Simulation summary

Q: What does RPA@r²SCAN give for hcp Ga (P63/mmc)?
A: The total energy with respect to the Pa-3 structure is -2.57 meV/atom.

Q: What does HSE give for GeTiO3 (P4mm) (at 12 GPa)?
A: The conduction-band effective mass is 0.36 m0.

Task: estimate the optB88-vdW result for SnAlAgTe4 (I-4).
Answer: conduction-band effective mass 0.39 m0

Task: estimate the r²SCAN0 result for carbon dioxide (CO2) (Pbcn) (under 6 GPa pressure).
Answer: calculated E_g 9.80 eV

Task: estimate the rev-vdW-DF2 result for CdAsI (P21/m).
Answer: electronic DOS in a window of about ±0.2 eV centered on the Fermi energy 0.196 states/eV per atom

Q: What does PET-MAD-S 1.6 (machine-learned potential) give for ZnMo2O4 (Fd-3m) (-0.75% [110] uniaxial strain)?
A: The mean atomic volume is 11.1 Å³ per atom.

Q: What does MACE-MPA-0 (machine-learned potential) give for Pr2SeH4 (R-3m)?
A: The incompressibility is 74 GPa.

Q: What does GGA-PBEsol give for NiPdF6 (R-3) (90° spin-spiral state)?
A: The total magnetic moment per atom is 0.00 μ_B/atom.
Experiment gives NiPdF6 (LiSbF6 type, R-3) a saturation moment per atom of 0.177 μB (4.2 K, magnetization vs 1/H).

Q: What does rev-vdW-DF2 give for PdSnS2Te (C2/m)?
A: The mean atomic volume is 26.0 Å³ per atom.

Task: estimate the HSE06+D3 result for C3H12AlN (R3m) (remark: doubtful: two programs disagree under rVV10).
Answer: length of lattice vector a 9.165 Å and c-axis lattice parameter 6.562 Å

Task: estimate the r²SCAN result for AuV8 (I4/mmm) (-1% [001] uniaxial strain).
Answer: mean transverse strain ε_trans 0.347 %

Task: estimate the vdW-DF result for a sheet of InSbSiTe4.
Answer: calculated E_g 0.23 eV

Q: What does MACE-MPA-0 (machine-learned potential) give for Al3Co4Nb (P4/mmm) (remark: without LO-TO splitting)?
A: The top zone-centre optical mode is 370 cm-1.

Q: What does GW (G0W0 from r²SCAN) give for Na2SeS (P63mc)?
A: The calculated smallest valence-to-conduction band gap at the same k-point is 2.765 eV.

Task: estimate the r²SCAN result for LiAlO2 (P63/mmc).
Answer: mean atomic volume 9.7 Å³ per atom
Experimentally, LiAlO2 (P41212) has a volume of 10.52 Å³/atom (diffraction).

Q: What does vdW-DF2 give for tetragonal molybdenum monoboride (+3% [001] uniaxial strain)?
A: The calculated E_g is 0.00 eV.
In experiments on unstrained MoB (α, I41/amd), the band gap is 0 eV (metallic, no gap).

Q: What does GGA-PBEsol give for PdGd4O7 (C2/m)?
A: The mean atomic volume is 13.5 Å³ per atom.

Task: estimate the SOGGA result for AgAlSe2 (Amm2).
Answer: electronic DOS in a window of about ±0.4 eV centered on the Fermi energy 0.174 states/eV per atom

Q: What does vdW-DF give for C4H12Cl2CoN20 (P4nc) (under 16 GPa pressure)?
A: The total magnetic moment per atom is 0.03 μ_B/atom.

Q: What does r²SCAN+D3(BJ) give for C20H24N4O10 (P-1) (at 1.5 GPa) (remark: doubtful: the cell isn't fully relaxed)?
A: The directionally averaged hole effective mass (harmonic mean) is 3.967 m0.

Task: estimate the GGA-PBEsol result for VTaNa2S4 (P-6m2) (remark: doubtful: two programs disagree under PBEsol).
Answer: median optical transition energy 2.886 eV

Q: What does rev-vdW-DF2 give for Ga4Al3N4P3 (Imm2)?
A: The formation energy per atom is -0.52 eV atom⁻¹.

Q: What does HSE give for IrLaMgGe2 (I-4m2) (+3.6% [001] uniaxial strain)?
A: The calculated E_g is 0.00 eV.

Q: What does r²SCAN give for Cs2SCl4Br2 (I4/mmm)?
A: The formation energy per atom is -1.17 eV atom⁻¹.